Calculated properties

trigonal Al4ZrC4 (P-3m1), at 4 GPa
functional: MACE-MPA-0 (machine-learned potential)
volume: 11.7 Å³/atom

CdZn2S3 (I-4m2), +1% biaxial strain in the (001) plane
functional: Stillinger-Weber (force field)
volume: 21.5 Å³/atom

rhombohedral CdPtBr6 (R-3m)
functional: PBE+D3(BJ)
volume: 34.2 Å³/atom

NiCuAl6 (P-6m2), at 12 GPa
functional: MACE-MPA-0 (machine-learned potential)
volume: 13.5 Å³/atom

cubic titanium disulphide (Fd-3m), +1.5% (001) biaxial strain
functional: PBEsol
volume: 18.8 Å³/atom
measured: unstrained TiS2 (C2/m): volume = 39.12 Å³/atom (diffraction)

tetragonal PbTi2SnO6 (P4/mmm), at 1.5 GPa
functional: PBEsol
volume: 11.9 Å³/atom

NaLiNb2O6 (R3), +0.5% biaxial strain in the (0001) plane
functional: PBE
volume: 11.8 Å³/atom

In2Ga2SeTe3 (Fmm2), -1.2% biaxial strain in the (001) plane
functional: PBEsol
volume: 27.0 Å³/atom

B2 RuZr (Pm-3m)
functional: PBEsol
volume: 16.9 Å³/atom
measured: volume = 17.21 Å³/atom (diffraction)

fluorite-type Al2Cu
functional: PET-OMat-S (machine-learned potential)
volume: 16.0 Å³/atom
measured: Al2Cu (I4/mcm): volume = 14.96 Å³/atom (diffraction)

trigonal CdZnTe2 (P3m1)
functional: PET-OMAD-S (machine-learned potential)
volume: 31.1 Å³/atom

trigonal HfV2O6 (P-3m1)
functional: MACE-MPA-0 (machine-learned potential)
volume: 9.9 Å³/atom

tetragonal GeSiO4 (I-4), +1.5% (110) biaxial strain
functional: PBE
volume: 16.2 Å³/atom

tetragonal GeBi2S2Te2 (I-4m2), at 2 GPa
functional: r²SCAN+rVV10
volume: 28.4 Å³/atom

orthorhombic Hf3ZrO8 (Amm2), -0.8% (100) biaxial strain
functional: PBEsol
volume: 10.8 Å³/atom

Na4H3F (Pm-3m), -1% uniaxial strain along [110]
functional: PBEsol
volume: 13.3 Å³/atom